Computed values

orthorhombic AuPtRhMg (Pmmm) by DFT-PBEsol => bulk modulus 180 GPa
MgTi (P-6m2) by WC => average DOS within approximately ±0.2 eV of the Fermi level 0.808 states/eV per atom
rhombohedral SnGeSSe (R3m) by DFT-r2SCAN => unit-cell parameter a 3.981 angstrom, c-axis lattice parameter 21.55 angstrom, mass per unit volume 5.093 g cm⁻³, average distance from each atom to its closest neighbor 2.675 angstrom, shortest center-to-vertex distance in the Ge coordination polyhedron 2.654 angstrom, maximum first-shell bond length around germanium 3.077 angstrom
rhombohedral RuPdF6 (R-3) by DFT-HSE06 => highest spin magnetic moment among all atomic sites 1.720 μ_B
triclinic InSe (P-1) by HSE06+D3(BJ) => volume per atom 25 A^3/atom
rhombohedral Al2GaB2P5 (R3m) by DFT-r2SCAN => min. optical phonon freq. at Γ (imag. as negative) 75.49 1/cm
monoclinic CdPb2S2Se (Cm), (001) plane strained biaxially by +3% by DFT-r2SCAN (remark: without LO-TO splitting) => maximum zone-center phonon frequency (no LO-TO splitting) 255 1/cm
tetragonal Rh3Nb2Mg (P4/mmm) by PET-OMat-S (machine-learned potential) => elastic constant C44 78.68 GPa, ν_VRH 0.335
Rb2HfBr4I2 (C2/m), +1.2% uniaxial strain along [010] by N12 => calculated smallest direct gap 2.729 eV
ZrSSe (P3m1) by HSE06+D3 => volume per atom 25 A^3/atom
Mg2ScSn (P4/mmm), -1.2% biaxial strain in the (001) plane by SG4 (remark: without LO-TO splitting) => maximum zone-center phonon frequency (no LO-TO splitting) 281 1/cm
MoWAl (Fmm2) by MACE-MPA-0 (machine-learned potential) (remark: without LO-TO splitting) => maximum zone-center phonon frequency (no LO-TO splitting) 291 1/cm
rhombohedral AuPt4 (R-3m) by EAM (force field) => volume per atom 16 A^3/atom
YZr2Ni (P4mm) by DFT-HSE06 => average DOS within approximately ±0.2 eV of the Fermi level 0.510 states/eV per atom, Fermi velocity averaged over the Fermi surface 4.309 10⁵ m/s
Ga4AlBAs6 (P3m1) by PET-MAD-S 1.6 (machine-learned potential) => min. optical phonon freq. at Γ (imag. as negative) 42.06 1/cm, κl,avg (300 K) 19.66 W/mK, lattice thermal conductivity κ⊥ (normal to c) at room temperature 21.24 W/mK, κL along the c axis at room temperature 16.50 W/mK, average κL at room temperature (isotopically pure) 19.97 W/mK
cubic Zn3BeS4 (P-43m) by PET-OMat-S (machine-learned potential) => bulk modulus 74 GPa
monoclinic MoW3S4O4 (Pm), uniaxially strained by -3% along [100] by r2SCAN+D3(BJ) => maximum first-shell bond length around tungsten 2.066 angstrom, mean transverse normal strain 0.808 %
trigonal Al2Ga3BAs6 (P3m1), biaxially strained by +1.6% in the (0001) plane, cell otherwise fixed by DFT-HSE06 (remark: without LO-TO splitting) => maximum zone-center phonon frequency (no LO-TO splitting) 646 1/cm
La6InPb3 (Pmm2) by DFT-PBEsol (remark: doubtful) => average DOS within approximately ±0.2 eV of the Fermi level 1.169 states/eV per atom
monoclinic HgZn3S3Se (Pm) by Stillinger-Weber (force field) => bulk modulus 75 GPa
hexagonal BiCaBaH (P-6m2) by DFT-PBEsol => formation energy from the elements -0.8 eV/atom
wurtzite ZnTe (P63mc), (11-20) plane strained biaxially by +2% by DD-RSH-CAM => calculated E_gap 2.2 eV [expt.: ZnTe (P63mc): band gap 2.3 eV (nanostructure, micro-photoluminescence of single nanowires at room temperature)]
orthorhombic Sn3Pt4Ti4Si (Pmm2), in the unit cell of Ti4Pt4Ge3Si by LC-ωPBE => calculated E_gap 5.8 eV
tetragonal Ga2AgAsSe2 (I-4m2) by DFT-HSE06 => formation energy from the elements -0.5 eV/atom